Computed values

ordered Sc0.5Al0.5N(10-10) slab in R-3m, 4.4 Å thick film
functional: DFT-PBE
average nearest-neighbor distance ⟨d_NN⟩: 1.942 Å
z_max − z_min of the slab's atomic positions: 3.961 Å
shortest interatomic distance d_min: 1.773 Å

beta-Pd2As
functional: DFT-PBEsol
density of states within about 0.2 eV of the Fermi energy: 0.558 states/eV per atom

Ge2CO2 in I-4m2, neutral vacancy on the O sublattice (V_O), (001) biaxial strain ε = -0.5% (indexed on the ordered crystal's axes), 25 atoms per cell, elemental reference states
functional: DFT-r2SCAN
remark: doubtful: it includes the strain energy of another functional's geometry
formation energy: 3.74 eV

Al2Ga2SbAs3 in Cmm2
functional: DFT (LDA)
bulk modulus B: 68 GPa

GeSi4C in P3m1, As replacing Ge (As_Ge), 1-in-4 replacement
functional: RPBE
density of states within about 0.4 eV of the Fermi energy: 0.154 states/eV per atom

FeCoNi2 in P4mm, (110) surface, 3.5 Å film
functional: DFT-PBEsol
spin polarization near the Fermi level: -69.68 %
maximum atom-resolved spin moment: 2.889 μ_B

CdPbO2 in P4mm, sheet, 1 layer
functional: DFT (LDA)
remark: doubtful: it includes the strain energy of another functional's geometry
formation energy from the elements: -0.99 eV per atom

6R-tantalum diselenide in R3m, free-standing 2D crystal, 3 ML
functional: DFT-PBE
WF: 4.71 eV
measured: TaSe2 (P63/mmc): work function 5.5 eV (film, 4 layers, in-situ ultraviolet photoemission)

Mo3Al(0 1 0) slab in Immm, 6.6 Å thick film
functional: r²SCAN+rVV10
density of states within about 0.2 eV of the Fermi energy: 0.817 states/eV per atom

beta′-ZnAg in Pm-3m, neutral Ag vacancy, 32-atom cell, Ag-rich
functional: DFT-r2SCAN
remark: doubtful: it includes the strain energy of another functional's geometry
formation energy: 0.75 eV

Zr3MoC4 in R-3m, B substituting for C (next to 3 Mo and 3 Zr), 25% B
functional: DFT-r2SCAN
density of states within about 0.4 eV of the Fermi energy: 0.245 states/eV per atom

ordered Hf0.5Zr0.5N(1 1 0) slab in P4/mmm, 9.0 Å thick film
functional: DFT-PBEsol
density of states within about 0.2 eV of the Fermi energy: 0.396 states/eV per atom

Sn2Ge3Si3 in P3m1, Al substituting for Si (site 3 of 3), 16.7% Al
functional: DFT-r2SCAN
lattice constant a: 4.086 Å
unit cell dimension c: 13.71 Å
⟨d_NN⟩ (dopant site, 4-fold coordination): 2.611 Å
ΔV/V (per-atom volumes): 0.833 %

hcp Ag in P63/mmc, (0001) surface, 4.7 Å film
functional: DFT-PBEsol
WF: 4.71 eV
measured: Ag (phase not stated): work function 4.5 eV (approximate value, before Cs deposition)

GaInAsBi(11-20) slab in P3m1, 4.3 Å thick film
functional: DFT (LDA)
ionisation energy: 5.13 eV

Hf2ZrMoPb2 in Immm
functional: DFT-PBEsol
calculated E_gap: 0.00 eV